According to DD-r²SCANH with spin-orbit coupling, Sc2GeTe4 (space group C2/m) has a calculated E_gap of 1.21 eV. According to r²SCAN, Cd2ZrO4 (space group C2/m) has a calculated E_gap of 2.42 eV. As measured, ZnS (P63mc) has a band gap of 3.85 eV (4H). At the r²SCANh level, 4H-zinc sulfide shows a calculated E_gap of 3.41 eV. According to DD-RSH-CAM with spin-orbit coupling, SrCa2(PO4)2 (space group R-3m) has a calculated E_gap of 9.48 eV. According to r²SCAN+U, Ga2V4O11 (space group P-1) has a calculated E_gap of 0.95 eV. According to HSE, MnAs2O6 (space group P-31m) has a calculated E_gap of 3.65 eV. At the r²SCAN level, ordered Ta2.5Nb2.5Mo (space group P4/mmm) shows a calculated E_gap of 0.00 eV. Experimentally, GaSb (F-43m) has a band gap of 0.81 eV (zincblende, 4 K). According to HSE, zinc-blende gallium antimonide (space group F-43m) has a calculated E_gap of 0.86 eV. According to r²SCAN+rVV10, La4Bi2Te (space group I4/mmm) has a calculated E_gap of 0.00 eV. At the HSE level, NaSnF5 (space group C2/c) shows a calculated E_gap of 6.96 eV. According to HSE, CuCd2GaTe4 (space group I-4) has a calculated E_gap of 1.32 eV. According to DD-r²SCANH with spin-orbit coupling, defect chalcopyrite zinc thiogallate has a calculated E_gap of 4.20 eV. At the HSE level, beta-BiFeO3 (space group Pnma) shows a calculated E_gap of 2.94 eV. According to r²SCAN, Ti3Co2Ga3 (space group P4/mmm) has a calculated E_gap of 0.00 eV. According to HSE, MnAl2O4 spinel (space group Fd-3m) has a calculated E_gap of 4.62 eV. According to HSE, LuScN2 (space group R-3m) has a calculated E_gap of 0.84 eV. According to HSE, BaCaTe4 (space group P4/nbm) has a calculated E_gap of 0.87 eV. Experimentally, Al4SiO8 (mullite, Pbam) has a band gap of 7.7 eV (single crystal, electron energy loss). According to HSE, Al4SiO8 (space group P-1) has a calculated E_gap of 6.43 eV. According to r²SCAN, ScNiGa2 (space group Cmcm) has a calculated E_gap of 0.00 eV. According to HSE, Ra3Al3N5 (space group C2/c) has a calculated E_gap of 2.32 eV. At the r²SCAN+U level, RaCu(PO4)F (space group P212121) shows a calculated E_gap of 2.27 eV. At the r²SCAN+U level, Ba3MnO5 (space group I4/mcm) shows a calculated E_gap of 1.36 eV. According to HSE, Sn2Sb2Se5 (space group P-3m1) has a calculated E_gap of 0.50 eV. According to HSE, InVO4 (space group Cmcm) has a calculated E_gap of 4.83 eV. At the r²SCAN level, Pb3Ti2O7 (space group Imm2) shows a calculated E_gap of 2.72 eV. According to r²SCAN, CaHfNi2 (space group Fm-3m) has a calculated E_gap of 0.00 eV. According to r²SCAN, Hf4PdCu (space group Cmmm) has a calculated E_gap of 0.00 eV. Experimentally, LiGe2N3 (Cmc21) has a band gap of 4.16 eV. According to HSE, LiGe2N3 (space group Cmc21) has a calculated E_gap of 4.16 eV. According to HSE06+D3, CdZnTeS (space group R3m) has a calculated E_gap of 1.59 eV. At the r²SCAN+rVV10 level, SmAl3Br12 (space group P3121) (remark: 4f levels left out) shows a calculated E_gap of 3.89 eV. According to HSE, K3Y(BO3)2 (space group Pnnm) has a calculated E_gap of 4.87 eV. At the HSE level, KHoW2O8 (space group C2/c) (remark: 4f levels left out) shows a calculated E_gap of 5.21 eV.